{"compound": "CsRbLi4I6", "space_group": "C2/m", "method": "DFT (r2SCAN)", "hole effective mass mh* harmonically averaged over directions [mₑ]": 0.788}
{"compound": "monoclinic Mg2SnGeO6", "space_group": "C2/m, No. 12", "method": "r²SCAN-L", "remark": "doubtful: the cell and its end members may not have kept one structure", "excess enthalpy over a mechanical mixture of Cmcm MgGeO3 and Cmcm MgSnO3 [meV atom⁻¹]": 10.30}
{"compound": "Hf2AgCu", "space_group": "P4/mmm", "method": "DFT (PBEsol)", "softest optical mode frequency at q = 0 (negative if unstable) [cm-1]": 73.03, "basal-plane resistivity due to electron-phonon scattering at 300 K [μΩ cm]": 29.77, "300 K lattice-scattering resistivity along c [μΩ cm]": 52.67, "λe-ph": 1.038, "300 K electron mean free path [nm]": 2.333}
{"compound": "rhombohedral K2AuH", "space_group": "R-3m, No. 166", "method": "DFT (PBEsol)", "compression modulus [GPa]": 13}
{"compound": "trigonal BaFeSO6", "space_group": "P312, No. 149", "method": "DFT (r2SCAN)", "remark": "doubtful", "conduction-band effective mass [mₑ]": 3.35}
{"compound": "tetragonal SnGeO2", "space_group": "P4/nmm, No. 129", "system": "-1% uniaxial deformation along [100]", "method": "r²SCAN+rVV10", "unit-cell parameter c [Å]": 9.100, "mass density [g/cm^3]": 6.032, "average nearest-neighbor distance [Å]": 2.128, "shortest Sn nearest-neighbour distance [Å]": 2.184, "distance from Sn to its farthest first-shell neighbor [Å]": 2.193, "average strain perpendicular to the loading direction [%]": 0.495}
{"compound": "rhombohedral Ta3Nb3Ir2", "space_group": "R32, No. 155", "method": "MACE-MPA-0 (machine-learned potential)", "compression modulus [GPa]": 248}
{"compound": "hexagonal W2N", "space_group": "P63/mmc, No. 194", "method": "DFT (PBEsol)", "remark": "without LO-TO splitting", "highest-frequency Γ mode without LO–TO splitting [cm-1]": 579}
{"compound": "trigonal Rb4Se3S", "space_group": "P3m1, No. 156", "method": "MS2", "hole effective mass mh* harmonically averaged over directions [mₑ]": 1.234}
{"compound": "cubic Ir2CuAl", "space_group": "Fm-3m, No. 225", "method": "hybrid DFT (HSE06)", "near-Fermi-level density of states (DOS, window half-width ≈ 0.2 eV) [states/eV per atom]": 0.510, "average vF [10⁵ m/s]": 7.007, "Voigt–Reuss–Hill shear modulus [GPa]": 118.9, "Young's modulus (Voigt–Reuss–Hill average) [GPa]": 308.0, "Poisson's ratio from the Hill-averaged bulk and shear moduli": 0.295, "polycrystalline longitudinal elastic wave velocity vl [km/s]": 5.220}
{"compound": "CrS", "space_group": "P63/mmc", "lab value": "CrS (monoclinic, C2/c): ordered moment 3.4 μB (for Cr, neutron diffraction)", "method": "hybrid DFT (HSE06)", "remark": "not the ground state", "near-Fermi-level density of states (DOS, window half-width ≈ 0.2 eV) [states/eV per atom]": 0.272, "spin polarization near the Fermi level [%]": 99.99, "largest local spin magnetic moment μ_spin [Bohr magnetons]": 3.807}
{"compound": "KBiSe2", "space_group": "R3m", "system": "at 1.5 GPa", "lab value": "KBiSe2 (alloy, Fm-3m) at ambient pressure: band gap 0.84 eV (diffuse reflectance)", "method": "DD-RSH-CAM", "calculated Eg (direct) [eV]": 2.149}
{"compound": "orthorhombic SiSe2", "space_group": "Fdd2, No. 43", "system": "using the GeSe2 cell parameters", "lab value": "unstrained SiSe2 (bulk chain structure of edge-sharing tetrahedra, Ibam): highest zone-centre phonon 515 cm⁻¹ (Raman)", "method": "DFT (r2SCAN)", "remark": "without LO-TO splitting", "highest-frequency Γ mode without LO–TO splitting [cm-1]": 473}
{"compound": "eta-AuSn4", "space_group": "Ccce, No. 68", "system": "uniaxial [100] strain of +3%, laterally clamped", "method": "DFT (PBEsol)", "calculated energy band gap [eV]": 0.0}
{"compound": "monoclinic BiIn2SbTe6", "space_group": "Cm, No. 8", "system": "strained +6.75% in shear between [100] and [010]", "method": "rVV10", "remark": "doubtful: the k-mesh, or the interpolation on it, may be too coarse", "near-Fermi-level density of states (DOS, window half-width ≈ 0.2 eV) [states/eV per atom]": 0.174}
{"compound": "rhombohedral TlFeB2O6", "space_group": "R-3, No. 148", "method": "hybrid DFT (HSE06)", "remark": "not the ground state", "mass density [g/cm^3]": 6.192, "average nearest-neighbor distance [Å]": 1.527, "unit-cell edge length a [Å]": 4.787, "unit-cell parameter c [Å]": 15.32, "average distance from the Tl site to its 6 nearest neighbors [Å]": 2.264}
{"compound": "delafossite CuAlO2", "space_group": "R-3m, No. 166", "system": "under biaxial strain of +0.5% in the (10-10) plane", "method": "PBE0", "calculated energy band gap [eV]": 4.2}
{"compound": "monoclinic Pb2ZnSnSe4", "space_group": "P2/m, No. 10", "method": "MACE-MPA-0 (machine-learned potential)", "mean atomic volume [A^3/atom]": 27}
{"compound": "monoclinic RbTaOI4", "space_group": "C2, No. 5", "method": "r²SCAN+D3(BJ)", "E_form [eV/atom]": -1.6}
{"compound": "orthorhombic MgZr3Zn2NiAl2", "space_group": "Amm2, No. 38", "method": "DFT (PBEsol)", "mean atomic volume [A^3/atom]": 17}
{"compound": "monoclinic AgAuS2", "space_group": "C2/m, No. 12", "system": "uniaxial [100] strain of +2%, laterally clamped", "method": "DFT-LDA", "remark": "without LO-TO splitting", "highest-frequency Γ mode without LO–TO splitting [cm-1]": 319}
{"compound": "tetragonal Ba2HfS4", "space_group": "I4/mmm, No. 139", "method": "hybrid DFT (HSE06)", "calculated Eg (direct) [eV]": 1.780}
{"compound": "monoclinic LiCuP2", "space_group": "C2/m, No. 12", "system": "using the LiAuP2 cell parameters", "method": "r²SCAN-L", "calculated Eg (direct) [eV]": 1.299}
{"compound": "cubic TaIrGe", "space_group": "F-43m, No. 216", "method": "DFT (PBEsol)", "remark": "without LO-TO splitting", "highest-frequency Γ mode without LO–TO splitting [cm-1]": 209}
{"compound": "trigonal NbTa5C6", "space_group": "P-3m1, No. 164", "method": "DFT (r2SCAN)", "basal-plane resistivity due to electron-phonon scattering at 300 K [μΩ cm]": 22.67, "300 K lattice-scattering resistivity along c [μΩ cm]": 24.04, "λe-ph": 0.983, "300 K electron mean free path [nm]": 3.414}
{"compound": "rhombohedral Cd7S4Se3", "space_group": "R3m, No. 160", "method": "hybrid DFT (HSE06)", "calculated energy band gap [eV]": 1.6}
{"compound": "orthorhombic MgCd2HgSe4", "space_group": "Amm2, No. 38", "method": "DFT (r2SCAN)", "hole effective mass mh* harmonically averaged over directions [mₑ]": 0.225}
{"compound": "rhombohedral ZnZr2N", "space_group": "R3m, No. 160", "method": "PET-OMat-S (machine-learned potential)", "E_form [eV/atom]": -1.0}
{"compound": "Mg2Cd3S4Se", "space_group": "Imm2", "system": "+0.75% biaxial strain in the (001) plane", "method": "DFT (r2SCAN)", "static relative permittivity": 8}
{"compound": "cristobalite-type AlPO4", "space_group": "I-4", "system": "-2% biaxial strain in the (001) plane", "lab value": "unstrained AlPO4 (P3221): volume 12.88 Å³/atom (298 K, diffraction)", "method": "PET-OMat-S (machine-learned potential)", "mean atomic volume [A^3/atom]": 16}
{"compound": "orthorhombic Hf2WN3", "space_group": "Immm, No. 71", "method": "PET-OMat-S (machine-learned potential)", "E_form [eV/atom]": -1.2}
{"compound": "AlSi3C3N", "space_group": "Pm", "system": "on the lattice of GaSi3C3N", "method": "M08-HX", "calculated Eg (direct) [eV]": 6.772}